First-principles data

According to PBEsol, Ta₂Nb₂AsP₃ [Cm] ((010) plane strained biaxially by +1.2%) has a unit-cell parameter a of 11.98 Å, a unit-cell parameter b of 3.304 Å, a unit-cell parameter c of 6.790 Å, a density of 9.219 g/cm3, a mean nearest-neighbor separation of 2.533 Å and a d_min(Nb–first shell) of 2.530 Å.
Measurements on unstrained SiC (8-layer polytype, P63mc) find a volume of 10.34 Å³/atom (diffraction). According to GFN1-xTB (tight binding), 8H-silicon carbide [P6₃mc] (+1.5% uniaxial strain parallel to [112̄0]) has a V/N of 11.4 Å³/atom.
At the LDA level, Hg-1223 (HgBa₂Ca₂Cu₃O₈) shows an average DOS within approximately ±0.4 eV of the Fermi level of 0.155 states/eV per atom.
At the PBEsol level, AlGa3O6 [R3] (+1.5% biaxial strain in the (0001) plane) shows a direction-averaged hole mass m_h (harmonic mean) of 1.579 m_e.
At the PBE level, Ta₂TiIrO₈ [Imm2] shows a V/N of 11.6 Å³/atom.
Experimentally, SiO2 (P41212) has a volume of 14.11 Å³/atom (10 K, diffraction). At the non-SCC DFTB (tight binding) level, low cristobalite (silica) shows a V/N of 13.5 Å³/atom.
As measured, CdTe (F-43m) has a volume of 34.01 Å³/atom (diffraction). According to WC, hexagonal cadmium telluride has a V/N of 33.9 Å³/atom.
According to PBEsol, sillimanite (Al₂SiO₅) has a direction-averaged hole mass m_h (harmonic mean) of 2.457 m_e.
According to rev-vdW-DF2, Ge2SbGaTe5 [P3m1] (-1.6% biaxial strain in the (0001) plane) has a strain along the (0001) plane normal of 1.741 %.
Experiment gives BaCl2 (Fm-3m) a volume of 32.95 Å³/atom (diffraction). According to MACE-MPA-0 (machine-learned potential), cubic barium chloride has a V/N of 34.2 Å³/atom.
According to PBEsol, HgPbSSe [Pmm2] (remark: without LO-TO splitting) has a highest-frequency Γ mode without LO–TO splitting of 213 cm^-1.
At the rigid-ion Morse (force field) level, SnSiO₄ [Cmmm] ((010) plane strained biaxially by +1.5%) shows a V/N of 10.3 Å³/atom.